DFT results

monoclinic Cu2GeS3 [Cc] by HSE -> theoretical band-gap energy 1.21 eV [lab value: band gap = 1.59 eV (exciton photoluminescence)]
CsCl-type RuAl by GGA-PBE -> electronic density of states near the Fermi level (within about 0.2 eV) 0.806 states/eV per atom, mean Fermi velocity ⟨vF⟩ 5.484 10⁵ m/s
Hf1 S1 Se1 [P-3m1, trigonal], P = 4 GPa by rev-vdW-DF2 (remark: without LO-TO splitting) -> ω_max(Γ) 330 1/cm
Ca1 O6 Sr1 Ti2 [I-42m, tetragonal], ε_[110] = +1%, uniaxial by TPSS -> theoretical band-gap energy 2.22 eV
LuN [Fm-3m] by GGA-PBEsol -> a-axis length 4.698 angstrom, ρ 12.10 g/cm3, nearest-neighbor distance averaged over all atoms 2.349 angstrom, shortest N–neighbor distance in the first coordination shell 2.349 angstrom, first-shell N bond distance (max.) 2.349 angstrom [lab value: a = 4.765 Å (295 K, powder X-ray diffraction), density = 11.6 g/cm³ (cubic, 298 K)]
spinel ZnGa2O4 [Fd-3m] by GGA-PBE -> average electron effective mass 0.22 m_e
Ga3In2Sb5 [R3m] by PET-OMAD-S (machine-learned potential) -> enthalpy of formation -0.09 eV/atom
Bi2O2Se [I4/mmm] by LDA -> theoretical band-gap energy 0.28 eV
Cr7 Ta6 [R-3m, rhombohedral] by GGA-PBE -> lowest optical-branch frequency at the BZ center (negative for an imaginary mode) 74.86 1/cm
Ge5SiN8 [R-3m] by GGA-PBE -> average volume per atom 10.0 Å^3/atom
C2 Ti1 Zr1 [P4/mmm, tetragonal] by SevenNet-0 (machine-learned potential) -> average volume per atom 11.8 Å^3/atom
O1 S3 Tl2 Y2 [Pm, monoclinic], using the K2Y2S3O cell parameters by MS2 -> average electron effective mass 0.65 m_e
B2 N1 P1 [P-6m2, hexagonal] by PBE+D3(BJ) -> enthalpy of formation 0.18 eV/atom
Lu1 O7 Sc1 Si2 [C2, monoclinic], (100)-plane biaxial strain: +2.4% by r²SCAN -> hole effective mass mh* harmonically averaged over directions 3.120 m_e, E_strained − E_unstrained 9.995 meV/atom, avg. in-plane stress (+ = tension) 5.579 GPa
Bi2 S3, 2D slab, biaxial in-plane strain ε = -1% by GGA-PBEsol -> E_strained − E_unstrained 1.064 meV/atom, average in-plane stress σ2D (+ tensile, − compressive) -0.493 N/m
B1 Li1 S2 [R3m, rhombohedral], P = 8 GPa by mBJ -> hole effective mass mh* harmonically averaged over directions 0.869 m_e